Simulation summary

At the GGA-PBEsol level, Li8SeS3 in Pm-3m shows a bulk modulus of 40 GPa.
At the GGA-PBE level, the (10-10) surface plane of wurtzite beryllium oxide (4.7 Å film) (remark: doubtful) shows a calculated minimum vertical band gap of 6.266 eV. Experimentally, bulk BeO (wurtzite, P63mc) has a band gap of 10.6 eV.